| Crystal | Symmetry | Case | experiment | Theory | Result |
|---|---|---|---|---|---|
| AlGa4InP6 | Pmm2, no. 25 | - | - | B3PW91 | computed lowest direct band-gap energy E_dir 2.707 eV |
| SO2 | Aea2, no. 41 | - | - | B1WC | computed lowest direct band-gap energy E_dir 5.007 eV |
| Cd2Ge2PAs3 | C2 | on the lattice of Hg2Ge2PAs3 | - | M06 | computed lowest direct band-gap energy E_dir 1.158 eV |
| Zr2SSe3 | P-1 | - | - | rev-vdW-DF2 | computed lowest direct band-gap energy E_dir 0.288 eV |
| GeBr3 | R-3 | - | - | r2SCAN+rVV10 | computed lowest direct band-gap energy E_dir 3.225 eV |
| InAl3P4 | Amm2 | +2% biaxial strain in the (100) plane, other dimensions held | - | evGW0@PBEsol | computed lowest direct band-gap energy E_dir 2.097 eV |
| C5H5Br2N | Pca21, no. 29 | at 6 GPa | - | HSE06+D3(BJ) | computed lowest direct band-gap energy E_dir 3.015 eV |
| C14H4S12 | P-1, no. 2 | -3% biaxial strain in the (001) plane, other dimensions held | - | HSE06+D3(BJ) | computed lowest direct band-gap energy E_dir 1.923 eV |
| HfRuFeGe | F-43m | on the lattice of TiRuFeGe | - | HSE06 hybrid DFT | computed lowest direct band-gap energy E_dir 1.370 eV; highest spin magnetic moment among all atomic sites 0.000 μB; median optical transition energy E_med 4.188 eV |
| Sb2Se2Te | R3m, no. 160 | +0.75% shear strain between [11-20] and [1-100] | - | HSE06+D3 | computed lowest direct band-gap energy E_dir 0.647 eV; strain energy -0.020 meV atom⁻¹; σ_shear 0.241 GPa |
| ScSeTe | P-1, no. 2 | - | - | HSE06 hybrid DFT | computed lowest direct band-gap energy E_dir 1.439 eV; hole effective mass (harmonic mean over directions) 0.229 m₀ |
| Au2BaP4 | Fddd, no. 70 | at 2 GPa | - | DFT (PBEsol) | computed lowest direct band-gap energy E_dir 0.558 eV |
| GeSi5 | P-3m1, no. 164 | +2% uniaxial strain along [0001], other dimensions held | - | HSE06@PBE | computed lowest direct band-gap energy E_dir 1.782 eV |
| Bi2SSe2 | C2/m | at 0.5 GPa | - | CAM-B3LYP | computed lowest direct band-gap energy E_dir 3.991 eV |
| Co2LiIO6 | R3, no. 146 | -0.75% biaxial strain in the (10-10) plane | - | HSE06 hybrid DFT | computed lowest direct band-gap energy E_dir 2.419 eV; strain energy 0.807 meV atom⁻¹; ⟨σ_∥⟩ (tension positive) -1.982 GPa |
| Y6UO12 | R-3 | - | - | r2SCANh | computed lowest direct band-gap energy E_dir 3.197 eV |
| Pb5CdS2Se4 | P1, no. 1 | - | - | HSE06 hybrid DFT | computed lowest direct band-gap energy E_dir 1.012 eV |
| anhydrous phase B (Mg14Si5O24) | - | +2% biaxial strain in the (001) plane, other dimensions held | - | optB86b-vdW | computed lowest direct band-gap energy E_dir 4.713 eV |
| C8H4N2 | P21/c, no. 14 | at 1.5 GPa | - | evGW@r2SCAN | computed lowest direct band-gap energy E_dir 6.036 eV |
| TiMg2O4 | Imma, no. 74 | at 4 GPa | - | HSE06 hybrid DFT | computed lowest direct band-gap energy E_dir 5.212 eV |
| Ga2TlAg3Te6 | I-4, no. 82 | - | - | r2SCAN meta-GGA | computed lowest direct band-gap energy E_dir 0.315 eV |
| Al4PAsSb2 | Cm, no. 8 | - | - | DFT-LDA | computed lowest direct band-gap energy E_dir 1.010 eV |
| C6H8N8O8 | C2/m, no. 12 | at 4.5 GPa | - | DFT-LDA | computed lowest direct band-gap energy E_dir 1.169 eV |
| C10H9BrN2O | P-1, no. 2 | - | - | r2SCAN+D3(BJ) | computed lowest direct band-gap energy E_dir 3.184 eV |
| GaBiO3 | P4mm, no. 99 | - | - | DD-RSH-CAM | computed lowest direct band-gap energy E_dir 4.383 eV |
| C28H20N2O2S2 | P21/c | at 0.5 GPa | - | r2SCAN+D3(BJ) | computed lowest direct band-gap energy E_dir 1.424 eV |
| AgCuY2Se4 | Pm, no. 6 | - | - | HSE06 hybrid DFT | computed lowest direct band-gap energy E_dir 2.419 eV |
| Ag3P11 | Cm, no. 8 | - | - | DFT-LDA | computed lowest direct band-gap energy E_dir 1.125 eV |
| Zn2Cd2STe3 | R3m, no. 160 | on the lattice of Hg2Zn2STe3 | - | HSE06 hybrid DFT | computed lowest direct band-gap energy E_dir 0.938 eV |
| CaSr2Se3 | Cmcm, no. 63 | +3.38% shear strain between [001] and [010] | - | HSEsol | computed lowest direct band-gap energy E_dir 2.638 eV |
| In5AlSb6 | P31m, no. 157 | - | - | B1WC | computed lowest direct band-gap energy E_dir 0.637 eV |
| β-Ga2Se3 | Cc | - | band gap = 2.28 eV (optical absorption edge) | GLLB-SC | computed lowest direct band-gap energy E_dir 2.235 eV |